First-principles data

[QSGW] gallium tantalate (GaTaO4) in Cmmm, No. 65, under uniaxial strain of +3% in the [100] direction, other dimensions fixed: theoretical E_g^dir = 4.555 eV
[PET-MAD-S 1.6 (machine-learned potential)] Mg2Sc2Cu3 in R-3m: G_H = 29.43 GPa, E_VRH = 76.03 GPa, second-order elastic constant C11 = 108.8 GPa, second-order elastic constant C12 = 68.14 GPa, second-order elastic constant C13 = 19.18 GPa, second-order elastic constant C33 = 121.1 GPa
[HSE12s] MgScAuCu in F-43m, No. 216: volume per atom = 17.6 Å^3/atom
[HSE06] CsKIn2Pb2 in P4mm, No. 99 (remark: doubtful): density of states N(E) averaged over approximately E_F ± 0.2 eV = 0.106 states/eV per atom
[PET-OMat-S (machine-learned potential)] BaPd2Cu3 in P6/mmm, No. 191: heat of formation = -0.23 eV/atom
[HSE06] Cs2MgPbSe4 in I-42m: min. optical phonon freq. at Γ (imag. as negative) = 38.84 1/cm
[PBEsol] CdGaSbSe in R3m, No. 160 (remark: without LO-TO splitting): highest optical phonon frequency at Γ = 222 1/cm
[HISS] ilmenite-type zinc metatitanate in R-3, No. 148, -1.2% (0001) biaxial strain: theoretical bandgap = 5.54 eV [experiment: unstrained ZnTiO3 (R-3): band gap = 3.06 eV]
[r2SCAN+D4] ZnBiO2I in I4mm, No. 107: theoretical E_g^dir = 2.450 eV
[PBEsol] Lu3Sb2S in P-3m1, on the lattice of Sc3Sb2S: density of states N(E) averaged over approximately E_F ± 0.2 eV = 0.255 states/eV per atom, Drude plasma energy ħω_p averaged over directions = 3.866 eV, unscreened plasma energy in the basal plane = 4.282 eV, c-axis Drude plasma frequency = 2.856 eV, mean ρ_0 × λ over crystal directions = 22.98 10⁻¹⁶ Ω m², ab-plane ρ × λ = 19.01 10⁻¹⁶ Ω m²
[BEEF-vdW] La2Ag2SiGa in P3m1, No. 156: theoretical bandgap = 0.00 eV
[SCAN+rVV10] Sr2Ru4GaGeAs2 in Amm2, No. 38: volume per atom = 18.9 Å^3/atom
[r2SCAN] MoCuAl4 in I4/mmm, on the lattice of TiCuAl4: phonon-limited in-plane resistivity ρ_ab at room temperature = 12.72 μΩ·cm, ρ_ph(300 K) along c = 10.71 μΩ·cm, EPC constant λ = 0.175, electronic MFP λ_e (T = 300 K) = 22.70 nm
[optB86b-vdW] YScIn2N4 in P-42m: volume per atom = 16.0 Å^3/atom
[TM] Ag4CaBi2 in R-3m, No. 166: heat of formation = -0.19 eV/atom
[r2SCAN] Ag2VPO6 in C2/m, No. 12, -1% (010) biaxial strain: cell parameter a = 12.21 Å, lattice parameter b = 6.281 Å, c = 6.269 Å, density = 5.438 g/cm³, mean nearest-neighbour distance = 1.709 Å, shortest V–X distance (X in the first shell) = 1.625 Å [experiment: Ag2VPO6 (C2/m): a = 12.431, b = 6.298, c = 6.3 Å (single crystal, single-crystal X-ray diffraction, on the paper's own axes)]
[r2SCAN] In5P3AsSb in Cm, No. 8, +0.75% (001) biaxial strain: cell parameter a = 14.34 Å, lattice parameter b = 4.328 Å, c = 10.52 Å, density = 5.083 g/cm³, mean nearest-neighbour distance = 2.602 Å, shortest In–X distance (X in the first shell) = 2.566 Å
[PBEsol] La4S2TeSeH4 in C2/m, No. 12 (remark: without LO-TO splitting): highest optical phonon frequency at Γ = 1080 1/cm
[r2SCAN-L] TiMo3C2N2 in I4/mmm: theoretical bandgap = 0.00 eV
[SevenNet-0 (machine-learned potential)] CaTi2Ir3 in P4/mmm, No. 123: volume per atom = 16.9 Å^3/atom
[PBEsol] hexagonal lithium peroxide in P6_3/mmc, No. 194, +2% (11-20) biaxial strain: min. optical phonon freq. at Γ (imag. as negative) = 110.2 1/cm, relative permittivity ε_r (electronic contribution, averaged over directions) = 3.125, n_avg (long-wavelength limit, mean over directions) = 1.768
[PBEsol] ordered Mg0.5Hg0.5S in Pmc2_1, No. 26: polycrystalline transverse sound velocity = 1.803 km/s, θ_D^el = 210.2 K
[r2SCAN+rVV10] MnGaGe in P4/nmm, No. 129, (100) plane strained biaxially by -3.6%, remaining dimensions unchanged: density of states N(E) averaged over approximately E_F ± 0.2 eV = 0.357 states/eV per atom, near-E_F spin polarization = 37.50 %, largest single-site spin moment (m_max) = 2.577 μ_B, E_strained − E_unstrained = 22.17 meV per atom, average of the two in-plane principal stresses (tension taken as positive) = -7.800 GPa [experiment: unstrained MnGaGe (Cu2Sb type, P4/nmm): ordered moment = 1.66 μB (for Mn, M(I) site)]
[HSE06] IGZO (InGaZnO4) in R3m, No. 160, under 10 GPa: theoretical bandgap = 3.26 eV [experiment: InGaZnO4 (R-3m) at ambient pressure: band gap = 3.5 eV (single crystal)]